{"formula": "low cristobalite (silicon dioxide)", "case": "pressurized to 6 GPa", "xc": "r²SCAN+rVV10", "remark": "without LO-TO splitting", "highest Γ-point phonon frequency [cm⁻¹]": 1155, "expt.": "SiO2 (P41212) at ambient pressure: highest zone-centre phonon = 1196 cm⁻¹ (powder, infrared spectroscopy)"}
{"formula": "ordered Mg0.5Zn0.5F2", "sg": "#113", "case": "+1% isotropic strain within the (001) plane", "xc": "PET-OMat-S (machine-learned potential)", "volume [Å^3/atom]": 11.9}
{"formula": "CdS", "sg": "P63mc", "case": "on the lattice of CdSe", "xc": "DFT-PBE", "lowest optical-branch frequency at the BZ center (negative for an imaginary mode) [cm⁻¹]": 45.80}
{"formula": "GeBiInSe4", "sg": "#119", "xc": "LAK", "electronic density of states near the Fermi level (within about 0.2 eV) [states/eV per atom]": 0.123}
{"formula": "ordered GaP0.25As0.75", "sg": "#7", "xc": "MACE-MPA-0 (machine-learned potential)", "ΔH_f [eV/atom]": -0.37}
{"formula": "CuAu-ordered InGaSb2", "sg": "P-4m2", "case": "-1% biaxial strain in the (001) plane", "xc": "DFT-PBEsol", "a [Å]": 4.418, "c-axis lattice parameter [Å]": 6.398, "volumetric mass density [g/cm^3]": 5.691, "average distance from each atom to its closest neighbor [Å]": 2.697, "d_min(Sb–first shell) [Å]": 2.665, "longest Sb–neighbour distance in the first coordination sphere [Å]": 2.793}
{"formula": "ordered Hf0.25Zr0.5Ti0.25O2", "sg": "#21", "xc": "HSEsol", "calculated direct band gap [eV]": 4.572}
{"formula": "Al6AgAuLa2", "sg": "#99", "xc": "DFT-PBE", "remark": "doubtful: it includes the strain energy of another functional's geometry", "ΔH_f [eV/atom]": -0.56}
{"formula": "ordered PbHf0.5Ti0.5O3", "sg": "#99", "case": "+0.75% isotropic strain within the (100) plane", "xc": "PBEsol+U", "m_e* [m_0]": 0.32}
{"formula": "BaMn2As2", "sg": "I4/mmm", "xc": "DFT (LDA)", "electronic density of states near the Fermi level (within about 0.2 eV) [states/eV per atom]": 0.442, "largest atomic spin magnetic moment [μ_B]": 2.846, "expt.": "ordered moment = 3.88 μB (tetragonal ThCr2Si2-type, for Mn, 10 K, neutron powder diffraction)"}
{"formula": "GeSi2", "sg": "#119", "case": "-1% axial strain in the [001] direction", "xc": "DFT-PBE", "volume [Å^3/atom]": 21.3}
{"formula": "MgSnN2", "sg": "P3m1", "case": "at 12 GPa", "xc": "DFT-PBEsol", "volume [Å^3/atom]": 12.9}
{"formula": "TiCo4Ni3Si4", "sg": "Pm", "xc": "PET-OMat-S (machine-learned potential)", "volume [Å^3/atom]": 11.3}
{"formula": "ordered GaSe0.5S0.5", "sg": "#156", "case": "+1% axial strain in the [1-100] direction", "xc": "PBE+D3(BJ)", "hole effective mass (harmonic mean over directions) [m_0]": 0.296, "strain-induced change in total energy [meV/atom]": 0.575, "uniaxial stress (tension positive) [GPa]": 0.915}
{"formula": "Si2N2O", "sg": "Cmc21", "case": "+2% uniaxial strain along [001], other dimensions held", "xc": "MS2", "hole effective mass (harmonic mean over directions) [m_0]": 2.233}
{"formula": "RuTiPb2O6", "sg": "#123", "xc": "PET-OMat-S (machine-learned potential)", "Hill shear modulus [GPa]": 69.77, "E_VRH [GPa]": 183.8, "elastic stiffness constant C11 [GPa]": 255.0, "elastic stiffness constant C12 [GPa]": 135.1, "elastic stiffness constant C13 [GPa]": 113.6, "elastic stiffness constant C33 [GPa]": 270.9}
{"formula": "ZnBeSeTe", "sg": "#156", "case": "-1.5% isotropic strain within the (0001) plane", "xc": "optB88-vdW", "volume [Å^3/atom]": 22.7}
{"formula": "AlFeEu2F9", "sg": "#4", "xc": "PBE+U", "a [Å]": 5.714, "b lattice parameter [Å]": 7.488, "c-axis lattice parameter [Å]": 8.637, "angle between the a and c axes of the conventional cell [deg]": 92.40}
{"formula": "FePTe3", "case": "sheet", "xc": "WC", "remark": "doubtful", "work function φ [eV]": 4.66}
{"formula": "Al2AsSb", "sg": "Ima2", "xc": "RPBE", "m_e* [m_0]": 0.15}
{"formula": "GeSb2O6", "sg": "#146", "xc": "SevenNet-l3i5 (machine-learned potential)", "remark": "without LO-TO splitting", "highest Γ-point phonon frequency [cm⁻¹]": 677}
{"formula": "TiTaW2Mo4", "sg": "P4/mmm", "case": "+2.25% biaxial strain in the (001) plane, other dimensions held", "xc": "DFT-PBEsol", "electronic density of states near the Fermi level (within about 0.2 eV) [states/eV per atom]": 0.607, "strain-induced change in total energy [meV/atom]": 27.98, "half-trace of the in-plane stress tensor (compression negative) [GPa]": 12.55}
{"formula": "Cu2AuIn2", "sg": "P3m1", "xc": "DFT-r2SCAN", "electronic density of states near the Fermi level (within about 0.2 eV) [states/eV per atom]": 0.242}
{"formula": "Ge3HfO8", "sg": "#71", "case": "-0.75% axial strain in the [010] direction", "xc": "LDA (VWN)", "calculated energy gap [eV]": 1.61}